crystal & space group & case & theory & remark & result & measured \\
\hline
Th3P4-type hafnium(IV) nitride & - & - & PBEsol+SOC & - & calculated largest gap near E$_F$ 0.806 eV; calculated energy gap between occupied and unoccupied states 0.806 eV & band gap = 2.05 eV (soft X-ray absorption and emission spectroscopy) \\
AgZn$_7$Ga$_4$ & P-3m1 & neutral vacant silver site (Va$_{\mathrm{Ag}}$), pure-element reservoirs, 48-atom supercell & DFT-PBEsol & - & E$_f$ 0.74 eV & - \\
(11-20)-oriented ScPtNiGa surface & P6$_3$mc & 10.4 Å thick film & DFT-HSE06 & - & electronic DOS in a window of about ±0.2 eV centered on the Fermi energy 0.439 states/eV per atom & - \\
HfTaC2 & P4/nmm & (110) surface, 9.0 Å film & DFT-PBEsol & - & E$_{vac}$ − E$_F$ 3.65 eV & - \\
AuBiSbF$_{12}$ & P1 & - & SevenNet-0 (machine-learned potential) & doubtful: it includes the strain energy of another functional's geometry & enthalpy of mixing ΔH$_{mix}$ from the P-1 end members AuSb$_2$F$_{12}$ and AuBi$_2$F$_{12}$ 16.55 meV atom⁻¹ & - \\
Ca$_6$PtO$_8$ & Fm-3m & - & DFT-r2SCAN & - & photon energy at which the absorption coefficient reaches 10 μm⁻¹ 3.991 eV; reflectance R at λ = 589 nm 12.52 %; real part of the complex refractive index at 589 nm 2.095; optical extinction coefficient at a wavelength of 589 nm 0.000; real part of the complex refractive index at 193 nm 1.253; optical extinction coefficient at a wavelength of 193 nm 1.030 & - \\
A15 Ta$_3$Au & - & zirconium incorporated on the gold sublattice (Zr$_{\mathrm{Au}}$), site fraction 1/8 & DFT-PBEsol & - & electronic DOS in a window of about ±0.4 eV centered on the Fermi energy 1.031 states/eV per atom & - \\
ZrIrSn & P-62c & platinum incorporated on the iridium sublattice (Pt$_{\mathrm{Ir}}$) (10-fold site), site fraction 1/12 & DFT-r2SCAN & - & substitution energy E$_{sub}$ -0.52 eV & - \\
TiMo$_5$IrAg & Pmm2 & cadmium incorporated on the silver sublattice (Cd$_{\mathrm{Ag}}$), site fraction 1/4 & TM & doubtful: it includes the strain energy of another functional's geometry & substitution energy E$_{sub}$ -0.11 eV & - \\
Ti$_8$C$_3$P$_2$N$_3$ & P-3m1 & - & MACE-MPA-0 (machine-learned potential) & - & isotropic shear modulus μ (Hill approximation) 148.4 GPa; VRH-averaged elastic modulus E 367.5 GPa; C11 404.0 GPa; C12 127.8 GPa; C13 165.2 GPa; C33 379.6 GPa & - \\
Zr2Ni2P3 & P-1 & Au substituting for Ni (site 1 of 2), 1 in 8 & DFT-HSE06 & doubtful: it includes the strain energy of another functional's geometry & substitution energy E$_{sub}$ 1.89 eV & - \\
RbAu2PSe4 & I222 & (010) surface, 16.0 Å film & DFT-HSE06 & - & calculated direct gap E$_g$,dir 2.533 eV & - \\
Ti$_6$CSb & R-3 & lead incorporated on the antimony sublattice (Pb$_{\mathrm{Sb}}$), site fraction 1/4 & DFT-PBEsol & - & substitution energy E$_{sub}$ 1.22 eV & - \\
Hf$_2$Nb$_2$TiC$_5$ & R3m & neutral vacant hafnium site (Va$_{\mathrm{Hf}}$) (site 2 of 2), pure-element reservoirs, 40-atom supercell & MACE-MPA-0 (machine-learned potential) & - & E$_f$ 6.52 eV & - \\
Au$_{12}$Ag$_3$Cu & P4/mmm & neutral vacant gold site (Va$_{\mathrm{Au}}$) (site 4 of 5), pure-element reservoirs, 32-atom supercell & DFT-r2SCAN & - & E$_f$ 0.63 eV & - \\
CsPbI$_3$ (cesium lead iodide) & Cmcm & - & HSE12s & - & calculated direct gap E$_g$,dir 3.113 eV & - \\
(11-20)-oriented Na$_2$SrO$_2$ surface & P-3m1 & 7.5 Å thick film & HISS+SOC & - & electron affinity χ 1.16 eV & - \\
Cd2Hg2SSe3 & P3m1 & (11-20) surface, 6.4 Å film & DFT-PBEsol & - & electron affinity χ 4.30 eV & - \\
(100)-oriented CdZn$_4$S$_3$Te$_2$ surface & Imm2 & 8.1 Å thick film & DFT-HSE06 & - & calculated direct gap E$_g$,dir 2.359 eV & - \\
(001)-oriented RhPt$_2$Pd$_8$ surface & C2/m & 5.9 Å thick film & DFT-HSE06 & - & electronic DOS in a window of about ±0.2 eV centered on the Fermi energy 1.023 states/eV per atom & - \\
(10-11)-oriented hexagonal diamond silicon surface & - & H-terminated 10.3 Å slab & DFT (LDA) & - & electron affinity χ 3.97 eV & - \\
vacancy-ordered double perovskite Rb2ZrCl6 & Fm-3m & neutral Zr vacancy, 36-atom cell, from the pure elements & MACE-MPA-0 (machine-learned potential) & - & E$_f$ 13.51 eV & - \\
Ba$_4$InO & - & (001)-oriented film, approximately 9 Å thick, indexed in the unit cell of the ordered structure & DFT-PBEsol & - & E$_{vac}$ − E$_F$ 2.10 eV & - \\
CuFeSb & - & (100)-oriented film, thickness ≈ 8 Å, Au substituted for the outermost Cu & PBEsol+DMFT & - & highest long-lived on-site d-electron moment in the paramagnetic (PM) phase 2.180 μ_B; maximum instantaneous local moment of a d shell 2.492 μ_B & - \\
CuBC$_4$N$_4$ (copper(I) tetracyanoborate) & P-43m & titanium incorporated on the copper sublattice (Ti$_{\mathrm{Cu}}$), site fraction 1/4 & DFT-r2SCAN & - & lattice constant a 5.420 Å; average of the 4 shortest interatomic distances from the doping site 2.030 Å; volumetric strain based on volume per atom 1.950 % & - \\
PbBi$_2$TeSe$_3$ & P2/m & - & GFN1-xTB (tight binding) & - & compression modulus 59 GPa & - \\
orthorhombic cadmium stannate & - & neutral vacant tin site (Va$_{\mathrm{Sn}}$), pure-element reservoirs, 28-atom supercell & DFT-PBEsol & - & E$_f$ 11.04 eV & - \\
(11-20)-oriented Sc$_2$AuGa$_3$ surface & P3m1 & 6.5 Å thick film & DFT-r2SCAN & - & electronic DOS in a window of about ±0.2 eV centered on the Fermi energy 0.722 states/eV per atom & - \\
(10-10)-oriented Ti$_2$Ni$_3$Cu$_3$ surface & R32 & 7.8 Å thick film & DFT-r2SCAN & - & surface energy γ 2.21 J/m2 & - \\
Au$_3$Ag$_2$Bi$_3$ & P6$_3$/mcm & neutral silver on the gold site (Ag$_{\mathrm{Au}}$), cell size N$_{atoms}$ = 32 & DFT-HSE06 & doubtful: the cells may differ in a second way, such as a distortion that only some of them made, so their differences needn't come from the stated change & electronic DOS in a window of about ±0.4 eV centered on the Fermi energy 0.304 states/eV per atom & - \\
WMo$_3$ & Fm-3m & - & DFT-HSE06 & - & calculated bandgap energy 0.00 eV & - \\
ScGaAl2N4 & Cmmm & Si substituting for Ga, 1 in 4 & DFT-HSE06 & doubtful: it includes the strain energy of another functional's geometry & substitution energy E$_{sub}$ 0.15 eV & - \\